Within PET-OMat-S (machine-learned potential), ZnMn in Pm-3m is found to have a bulk modulus of 86 GPa.
Within DFT-PBEsol, LaBi in Fm-3m is found to have a bulk modulus of 53 GPa. As measured, it has a bulk modulus of 52 GPa (rock salt (B1), powder, high-pressure synchrotron XRD).
ZrPd₃Si₂Ge₂ in Pm was studied in MACE-MPA-0 (machine-learned potential), where its bulk modulus equals 104 GPa.
Within PET-MAD-S 1.6 (machine-learned potential), InNbO₂S₂ in Cmmm is found to have a bulk modulus of 125 GPa.
Within GFN1-xTB (tight binding), In4AlP4As in Imm2 is found to have a bulk modulus of 66 GPa.
ScTaFeCo in P4mm was studied in PET-OMat-S (machine-learned potential), where its bulk modulus equals 143 GPa.
ScInO3 in R32 was studied in SevenNet-0 (machine-learned potential), where its bulk modulus equals 159 GPa.
Within PET-MAD-S 1.6 (machine-learned potential), beta-LiPb is found to have a bulk modulus of 36 GPa.